Simulation summary

Compound, Space group, Case, Method, Remark, Result, experiment
Cs2SeF2Cl4, I4/mmm, "neutral Cs vacancy, 36-atom cell, from the pure elements", HSE06, doubtful: it includes the strain energy of another functional's geometry, ΔE_f 5.41 eV, -
CuGeF6, P-1, -, r2SCAN+D3(BJ)-ATM, -, maximum site-projected spin moment 0.819 μB, -
TiV2Se6, C2/m, "atomically thin sheet, 1 layer", r2SCAN+D3(BJ), -, N(E) within ~0.2 eV of E_F 0.290 states/eV per atom; near-E_F spin polarization 65.87 %; maximum site-projected spin moment 1.350 μB, -
orthorhombic copper germanium selenide, -, -, GGA-PBEsol, -, volume per atom 21.3 Å3/atom, "Cu2GeSe3 (Cc): volume = 21.48 Å³/atom (293 K, diffraction)"
In3Se2S, P3m1, -, LDA, -, theoretical largest E_g near the Fermi energy 0.264 eV; theoretical electronic gap between occupied and empty levels 0.264 eV, -
Ba2MgB2S6, C2/m, "(100) surface, 5.0 Å film", LDA, -, electron affinity (EA) 2.40 eV, -
SnC7, P-43m, -, MACE-MPA-0 (machine-learned potential), -, ΔH_f 1.31 eV per atom, -
MgCu2SiSSe3, Cm, -, SCAN+rVV10, -, m_h* (harmonic average over directions) 0.521 m₀, -
CsGeTaS5, P-1, "(100) surface, 13.2 Å film", r²SCAN, -, E_surf 0.24 J m⁻², -
Sr6PtBi2, P-62m, "(10-10) surface, 22.9 Å film", optPBE-vdW, -, N(E) within ~0.2 eV of E_F 0.728 states/eV per atom, -
Zn2Al7, P-31m, -, GGA-PBEsol, -, N(E) within ~0.2 eV of E_F 0.352 states/eV per atom, -
TaSi2 (tantalum disilicide), P3112, "Si-site Re, 1 in 18", GGA-PBEsol, -, N(E) within ~0.4 eV of E_F 0.364 states/eV per atom, -
fcc cobalt metal, -, "Hf substitutional, 1 in 27", MS0, doubtful: it includes the strain energy of another functional's geometry, energy of substitution -0.39 eV, -
Fe2Al3, I4/mmm, "(001) surface, 7.1 Å film", MACE-MPA-0 (machine-learned potential), -, E_surf 1.11 J m⁻², -
TiPt2S2Se4, P-3m1, "neutral S vacancy, 36-atom cell", rMS-RPBEl, -, N(E) within ~0.4 eV of E_F 0.319 states/eV per atom, -
Fe3Si4, C2/m, "(001) surface, 8.9 Å film", PBEsol+DMFT, -, maximum PM-phase persistent d-shell moment 1.090 μB; maximum instantaneous local moment of a d shell 1.918 μB; mass enhancement m*/m 2.180, -
MgCd3SSe3, Cm, -, GGA-PBEsol, -, transverse acoustic velocity v_T in polycrystalline form 1.762 km/s; elastic-constant Debye temperature T_D 197.7 K, -
MgCdHgTe3, P-4m2, "neutral Cd vacancy, 24-atom cell", HSE06, "doubtful: the moment doesn't fit the electron count, so bands are partly filled on this k-mesh", theoretical largest E_g near the Fermi energy 1.013 eV; theoretical electronic gap between occupied and empty levels 0.000 eV; net spin magnetisation per cell 1.242 μB; maximum site-projected spin moment 0.236 μB, -
Y3GeTe2, P-3m1, "(11-20) surface, 8.5 Å film", r²SCAN, -, WF 3.33 eV, -
HfPt4Se10, P-3m1, "neutral Se self-interstitial, 45-atom cell", r2SCAN+D3(BJ), -, largest displacement magnitude among host-lattice atoms 0.716 Å, -
TiPdSi, Pnma, "Ge substituting for Si, 1 in 8", AM05, doubtful: it includes the strain energy of another functional's geometry, energy of substitution 0.52 eV, -
Mn2Ni9Sb, P4/mmm, "neutral Sb-on-Mn antisite, 48-atom cell", GAM, -, N(E) within ~0.4 eV of E_F 0.823 states/eV per atom; near-E_F spin polarization -25.79 %; net spin magnetisation per cell 37.55 μB; maximum site-projected spin moment 3.595 μB, -
CsRbSb2S4, C2, -, GGA-PBEsol, -, volume per atom 33.9 Å3/atom, -
Ni8Ge, I4/mmm, "neutral H interstitial, 27-atom cell", BEEF-vdW, -, N(E) within ~0.4 eV of E_F 1.312 states/eV per atom; net spin magnetisation per cell 6.988 μB; maximum site-projected spin moment 0.369 μB, -
Hf5Te4, I4/m, -, r²SCAN, -, theoretical band gap E_g 0.00 eV, -
Ti2C, -, "(100) film, about 10 Å thick", rMS-RPBEl, -, WF 2.40 eV, -
Mg6TiO8, Fm-3m, -, HISS, -, theoretical largest E_g near the Fermi energy 6.489 eV; theoretical electronic gap between occupied and empty levels 6.489 eV, -
Cs2BaThS4, P2/m, "S-site As (next to 1 Th), 12.5% As", GGA-PBEsol, -, theoretical largest E_g near the Fermi energy 0.987 eV; theoretical electronic gap between occupied and empty levels 0.000 eV, -
MoFeGa, P-62m, -, optPBE-vdW, -, N(E) within ~0.4 eV of E_F 0.572 states/eV per atom, -
Ta2SnSe4, Imm2, -, HSE06, -, N(E) within ~0.2 eV of E_F 0.303 states/eV per atom, -
Cd3Mg3Se5Te, Cm, -, r²SCAN, -, ΔH_f -1.05 eV per atom, -
SrIrZnSn, R3m, -, MACE-MPA-0 (machine-learned potential), -, minimum optical phonon frequency ω_min at the Γ point (imaginary modes negative) 73.32 cm⁻¹, -